## MoPt2 (space group I4/mmm)
r2SCAN results
mean atomic volume: 15.5 Å^3/atom
measured: MoPt2 (Immm): volume 14.77 Å³/atom (diffraction)

## Ba2MgCd3Ge4 (space group C222), -0.5% biaxial strain in the (001) plane
PET-OMAD-S (machine-learned potential) results
wavenumber of the lowest-lying optical phonon at the Brillouin zone centre (negative if imaginary): 32.62 cm⁻¹

## CaLa2InS (space group P4/mmm)
HSE06 results
elastic constant C33: 102.8 GPa
elastic constant C44: 20.84 GPa
Poisson's ratio (Voigt–Reuss–Hill average): 0.251
polycrystalline longitudinal sound velocity: 4.340 km/s
polycrystalline transverse sound velocity: 2.503 km/s
θ_D from elastic constants: 259.7 K

## Zn6InSn (space group P-6m2)
HSE12s results
calculated band gap E_g: 0.00 eV

## Mg4Pt3AuGa2 (space group C2), (001) plane strained biaxially by +2%
PBEsol results
mean atomic volume: 18.0 Å^3/atom

## Ag2Br3Cl (space group Pm)
MACE-MPA-0 (machine-learned potential) results
remark: doubtful: it includes the strain energy of another functional's geometry
ΔE_f: -0.41 eV per atom

## MoAu2Cu (space group P4/mmm)
r2SCAN+SOC results
electronic DOS in a window of about ±0.2 eV centered on the Fermi energy: 0.634 states/eV per atom

## K3F2Cl (space group P-3m1)
PBEsol results
remark: without LO-TO splitting
ω_max(Γ): 255 cm⁻¹

## Ta2NbSn3Se6 (space group P-62m)
LAK results
remark: doubtful: it includes the strain energy of another functional's geometry
ΔE_f: -0.59 eV per atom

## Hf3ZrO8 (space group P-4m2), (100) plane strained biaxially by -1.5%
PBEsol results
c-axis length: 10.18 Å
ρ: 9.678 g cm⁻³
⟨d_NN⟩: 2.064 Å
shortest Hf–neighbor distance in the first coordination shell: 2.054 Å
maximum distance from Hf to its first-shell neighbors: 2.080 Å
strain along the (100) plane normal: 1.225 %

## Sr4Mn4Sn3Ge (space group I4mm)
PBEsol results
remark: not the ground state
wavenumber of the lowest-lying optical phonon at the Brillouin zone centre (negative if imaginary): 51.42 cm⁻¹

## BaCa2I2Br4 (space group C2)
r2SCAN+D4 results
remark: doubtful: it includes the strain energy of another functional's geometry
alloy formation enthalpy from the P-31m parent compounds BaCa2Br6 and BaCa2I6: -1.833 meV per atom

## Ge2SnS4 (space group C2/m)
PET-OMAD-S (machine-learned potential) results
θ_D from elastic constants: 286.6 K

## CuZnAl4 (space group I4_1/amd)
SevenNet-0 (machine-learned potential) results
remark: without LO-TO splitting
ω_max(Γ): 302 cm⁻¹

## BaAgAuTe2 (space group Cmme)
r2SCAN+SOC results
ΔE_f: -0.82 eV per atom

## Hg2MgSTe2 (space group Cm)
PBEsol results
wavenumber of the lowest-lying optical phonon at the Brillouin zone centre (negative if imaginary): 23.17 cm⁻¹

## Al6PAs3Sb2 (space group P3m1)
PBEsol results
electron effective mass: 0.15 m_0

## SiSn (space group P-6m2), (0001) plane strained biaxially by -0.8%
MACE-MPA-0 (machine-learned potential) results
total energy per atom referenced to zero strain: 1.299 meV per atom
average in-plane stress (σ_xx + σ_yy)/2 (tensile > 0): -0.952 GPa

## Cs2ZnCl3F2 (space group Amm2)
SevenNet-l3i5 (machine-learned potential) results
G_Hill: 5.90 GPa
Young's modulus (Voigt–Reuss–Hill average): 15.05 GPa
highest Γ-point phonon frequency of the simulation cell: 332.7 cm⁻¹
Poisson's ratio (Voigt–Reuss–Hill average): 0.275
polycrystalline longitudinal sound velocity: 2.379 km/s
polycrystalline transverse sound velocity: 1.325 km/s

## AlBN2 (space group P-4m2)
HSE06 results
calculated band gap E_g: 4.40 eV

## Cs2La2ZnCdS6 (space group Amm2)
HSE06 results
calculated lowest direct bandgap: 3.694 eV

## ScAlN2 (space group R-3m), at a pressure of 10 GPa
PBEsol results
mean atomic volume: 9.4 Å^3/atom

## NbS2 (space group R-3m), at a pressure of 0.5 GPa
GFN1-xTB (tight binding) results
mean atomic volume: 15.9 Å^3/atom

## Sr2Zn4AlInSi2 (space group C2)
PET-MAD-S 1.6 (machine-learned potential) results
wavenumber of the lowest-lying optical phonon at the Brillouin zone centre (negative if imaginary): 72.78 cm⁻¹

## Cs3LaIn2S6 (space group Cm)
PBEsol results
ΔE_f: -1.21 eV per atom

## Nb2C (space group P-3m1), (10-10) plane strained biaxially by +0.8%
LAK results
mean atomic volume: 14.9 Å^3/atom

## wurtzite ZnSe (space group P6_3mc), -0.5% strain applied along the [11-20] axis
PBEsol+U results
calculated band gap E_g: 1.37 eV
measured: unstrained ZnSe (wurtzite, P63mc): band gap 2.8 eV

## hexagonal diamond (C), relaxed from the hexagonal diamond structure
HSE06+BSE results
refractive index at 589 nm including excitonic effects: 2.430
measured: C (diamond, Fd-3m): refractive index 2.418 (at 589 nm, 298 K)

## Sn2Sb2Se5 (space group Cm)
PBEsol results
G_Hill: 21.81 GPa
Young's modulus (Voigt–Reuss–Hill average): 55.45 GPa
Poisson's ratio (Voigt–Reuss–Hill average): 0.271
polycrystalline longitudinal sound velocity: 3.430 km/s
polycrystalline transverse sound velocity: 1.921 km/s
θ_D from elastic constants: 211.3 K

## Ba3Hf2ZrO9 (space group P-3m1)
SevenNet-0 (machine-learned potential) results
G_Hill: 94.31 GPa
Young's modulus (Voigt–Reuss–Hill average): 236.2 GPa
elastic constant C11: 281.7 GPa
elastic constant C12: 94.65 GPa
elastic constant C13: 100.5 GPa
elastic constant C33: 275.8 GPa

## RbK2TaSe4 (space group I-42m)
r2SCAN+D3(BJ)-ATM results
electron effective mass: 1.04 m_0

## Rb2LaAgI6 (space group P-3m1), on the lattice of Cs2LaAgI6
r2SCAN results
average electronic part of the relative permittivity: 3.502
orientationally averaged refractive index in the long-wavelength limit: 1.871
birefringence (n_e − n_o): 0.055